Calculated properties

With r²SCAN, we obtain for InSc2Se (space group R3m) a density of states N(E) averaged over approximately E_F ± 0.2 eV of 0.614 states/eV per atom, a mean Fermi speed of 3.451 10⁵ m/s, an orientationally averaged unscreened plasma frequency of 3.123 eV, an in-plane Drude plasma frequency of 3.369 eV, a c-axis Drude plasma frequency of 2.563 eV and a direction-averaged ρλ of 20.81 10⁻¹⁶ Ω m².
With HSE06, we obtain for Cu2Ga2STe3 (space group C2) (+1.8% shear strain between [100] and [010]) (remark: without LO-TO splitting) a highest-frequency Γ mode without LO–TO splitting of 312 cm⁻¹.
Calculations on Zr2ScAg (space group Pmm2) with PBEsol (remark: without LO-TO splitting) yield a highest-frequency Γ mode without LO–TO splitting of 204 cm⁻¹.
Calculations on Rh3Zn (space group P4/mmm) (on the lattice of Cu3Zn) with HSE12 yield a theoretical band gap of 0.00 eV.
Calculations on RuIrSi2 (space group Pmn21) with PET-OMat-S (machine-learned potential) yield a bulk modulus of 221 GPa.
Calculations on cubic FeBaO3 with rVV10+U yield a lowest zone-centre optic mode frequency (negative when imaginary) of 146.5 cm⁻¹.
With r2SCAN0, we obtain for Ag2SrGeS4 (space group I222) a theoretical band gap of 2.36 eV. Experimentally, Ag2SrGeS4 (tetragonal Ag2BaGeS4 type, I-42m) has a band gap of 1.73 eV (powder, diffuse reflectance).
With LDA, we obtain for GaAl2NiSr2 (space group P-6m2) a mean atomic volume of 23.5 A^3/atom.
With MVS, we obtain for Al2InScN4 (space group P2/m) (remark: doubtful) a hole conductivity effective mass (directional harmonic mean) of 0.584 mₑ.
With SevenNet-l3i5 (machine-learned potential), we obtain for In9Al3Ru4 (space group P1) (under biaxial strain of +2.4% in the (001) plane, other dimensions fixed) an E_strain of 14.34 meV atom⁻¹ and a mean biaxial stress (tension positive) of 4.196 GPa.
Calculations on Al2Ga2In3Sb7 (space group R3m) with M05 yield a theoretical minimum direct band gap of 1.196 eV.
Calculations on HgBa2O2Br2 (space group C2/m) (+2.4% [001] uniaxial strain) with PBEsol (remark: without LO-TO splitting) yield a highest-frequency Γ mode without LO–TO splitting of 585 cm⁻¹.
Calculations on Cd6SSe5 (space group P3m1) with r²SCAN yield a formation enthalpy of -0.77 eV/atom.
Calculations on Al2In3P4Sb (space group R3m) with GFN1-xTB (tight binding) yield a mean atomic volume of 24.5 A^3/atom.
With PBEsol, we obtain for MoV2O8 (space group Cmm2) (remark: doubtful) a one-third of the trace of the high-frequency dielectric tensor of 6.428 and a static refractive index n(0) averaged over directions of 2.535.
Calculations on Mg2Zn3S2Te3 (space group Imm2) with r2SCAN+D3(BJ)-ATM yield a one-third of the trace of the high-frequency dielectric tensor of 5.982 and a static refractive index n(0) averaged over directions of 2.446.